First-principles data

* hexagonal ScZrN (P-6m2): PET-MAD-S 1.6 (machine-learned potential) G_VRH 81.41 GPa, aggregate Young's modulus Y (VRH) 199.8 GPa, elastic stiffness c11 289.6 GPa, elastic stiffness c12 89.71 GPa, elastic stiffness c13 36.97 GPa, elastic stiffness c33 215.6 GPa
* tetragonal YTaO₄ (P-4m2), at p = 7.5 GPa: r2SCAN softest optical mode frequency at q = 0 (negative if unstable) -158.4 cm⁻¹
* cubic CrFeRhGe (F-43m): r2SCAN net spin moment 0.77 μ_B/atom [experimental value: CrFeRhGe (alloy, Fm-3m): saturation moment per atom = 0.725 μB (3 K, saturation magnetisation from M-H curve)]
* chalcopyrite AgGaSe₂, +1.5% [110]/[001] shear strain: PET-OMAD-S (machine-learned potential) E_strain 0.384 meV atom⁻¹, tangential stress 0.317 GPa
* tetragonal NbW₄Mo₅ (P4/mmm): MACE-MPA-0 (machine-learned potential) ΔE_f -0.04 eV atom⁻¹
* monoclinic Cu₃Ni₃Sn₂ (Pm), +1.2% (010) biaxial strain: r2SCAN V/N 13.4 A^3/atom
* chalcopyrite MgGeP₂, at p = 3 GPa: PBEsol computed energy band gap 1.15 eV [experimental value: MgGeP2 (sphalerite, F-43m) at ambient pressure: band gap = 2.0 eV]
* CsMg2Pb2As3 (Pmmm): PBEsol computed energy band gap 0.00 eV
* orthorhombic Ga₄NPAs₂ (Pmm2): CAM-B3LYP (remark: doubtful: it includes the strain energy of another functional's geometry) relative energy E_rel (reference: P-4m2 ordering) -5.369 meV atom⁻¹
* CuC4N6 (P42/mnm): PBEsol softest optical mode frequency at q = 0 (negative if unstable) -41.82 cm⁻¹
* rhombohedral PbZrPI (R3m): MACE-MPA-0 (machine-learned potential) (remark: doubtful: it relaxed to a cell whose proportions differ from the given one's by over 8%; without LO-TO splitting) highest phonon wavenumber at q = 0 (without LO–TO splitting) 295 cm⁻¹
* orthorhombic Hf₁₅Co (Cmmm): PBEsol V/N 20.7 A^3/atom